At the DFT-LDA level, ZnMn6GeC2 [P4/mmm] shows a second-order elastic constant C12 of 115.4 GPa, a second-order elastic constant C13 of 117.1 GPa, a second-order elastic constant C33 of 500.6 GPa and a second-order elastic constant C44 of 90.96 GPa.

According to DFT (PBEsol), nickel (Ni) has a second-order elastic constant C12 of 182.4 GPa, a second-order elastic constant C44 of 148.5 GPa, a largest on-site spin moment of 0.653 μ_B, a Poisson's ratio from the Hill-averaged bulk and shear moduli of 0.295, an isotropic aggregate V_P of 6.276 km/s and a shear sound speed (polycrystalline) of 3.382 km/s. When it is measured, the C12 is 150 GPa (fcc, single crystal), the C44 is 118.5 GPa (single crystal, magnetically saturated), the ordered moment is 0.6 μB (for Ni, reduced to saturation at 0 K), the Poisson's ratio is 0.3 (fcc, 298 K), the longitudinal speed of sound is 5810 m/s (fcc, 293 K) and the transverse speed of sound is 3 km/s (isotropic).

At the DFT (PBEsol) level, FeCo3 [Pm-3m] shows a second-order elastic constant C12 of 186.7 GPa, a second-order elastic constant C44 of 148.7 GPa, a largest on-site spin moment of 2.484 μ_B, a Poisson's ratio from the Hill-averaged bulk and shear moduli of 0.308, an isotropic aggregate V_P of 6.202 km/s and a shear sound speed (polycrystalline) of 3.269 km/s.

According to LAK, ferrite (elemental iron) has a second-order elastic constant C12 of 133.2 GPa, a second-order elastic constant C44 of 106.2 GPa and a largest on-site spin moment of 2.899 μ_B. As measured, it has a C12 of 140 GPa (α, 298 K), a C44 of 112 GPa (α, single crystal, 293 K, ultrasonic) and an ordered moment of 2.2 μB (for Fe, polarized neutron diffraction).

According to DFT-LDA, fcc cobalt metal has a second-order elastic constant C12 of 223.0 GPa, a second-order elastic constant C44 of 183.0 GPa, a largest on-site spin moment of 1.558 μ_B, a Poisson's ratio from the Hill-averaged bulk and shear moduli of 0.297, an isotropic aggregate V_P of 6.753 km/s and a shear sound speed (polycrystalline) of 3.627 km/s. In experiments on it, the C12 is 160 GPa (298 K), the C44 is 92 GPa (298 K) and the Poisson's ratio is 0.337 (β (fcc), 298 K). In experiments on Co (P63/mmc), the longitudinal speed of sound is 5.88 km/s (293 K). In experiments on Co (cubic close-packed (fcc), nanocrystalline, Fm-3m), the ordered moment is 1.8 μB (film, 21.6 nm, for Co, 300 K, SQUID magnetometry). In experiments on Co (hcp, P63/mmc), the transverse speed of sound is 3037 m/s (polycrystal).

According to r2SCAN meta-GGA, full-Heusler Co2MnSi has a second-order elastic constant C12 of 178.2 GPa, a second-order elastic constant C44 of 166.1 GPa, a largest on-site spin moment of 3.166 μ_B, a Poisson's ratio from the Hill-averaged bulk and shear moduli of 0.270, an isotropic aggregate V_P of 7.305 km/s and a shear sound speed (polycrystalline) of 4.101 km/s. In experiments on Co2MnSi (Fm-3m), the ordered moment is 3.6 μB (L21, for Mn).

According to WC, TlRbTe2 [P63/mmc] has a second-order elastic constant C12 of 25.64 GPa, a second-order elastic constant C13 of 18.30 GPa and a second-order elastic constant C33 of 46.05 GPa.

According to r2SCAN meta-GGA, CrTaC2 [P4/mmm] has a second-order elastic constant C12 of 175.6 GPa, a second-order elastic constant C13 of 101.7 GPa, a second-order elastic constant C33 of 683.9 GPa, a second-order elastic constant C44 of 162.2 GPa and a largest on-site spin moment of 2.291 μ_B.

At the r2SCAN meta-GGA level, VNiSi [F-43m] shows a second-order elastic constant C12 of 155.2 GPa, a second-order elastic constant C44 of 72.43 GPa, a largest on-site spin moment of 0.958 μ_B, a Poisson's ratio from the Hill-averaged bulk and shear moduli of 0.349, an isotropic aggregate V_P of 6.985 km/s and a shear sound speed (polycrystalline) of 3.364 km/s.

According to DFT (PBEsol), gamma′-Co3Ti has a second-order elastic constant C12 of 65.23 GPa, a second-order elastic constant C44 of 135.2 GPa, a largest on-site spin moment of 0.927 μ_B, a Poisson's ratio from the Hill-averaged bulk and shear moduli of 0.146, an isotropic aggregate V_P of 5.297 km/s and a shear sound speed (polycrystalline) of 3.411 km/s.

According to DFT (PBE), AlFe2Mo [Fm-3m] (remark: not the ground state) has a second-order elastic constant C12 of 209.3 GPa, a second-order elastic constant C44 of 113.8 GPa, a largest on-site spin moment of 0.479 μ_B and a Poisson's ratio from the Hill-averaged bulk and shear moduli of 0.374.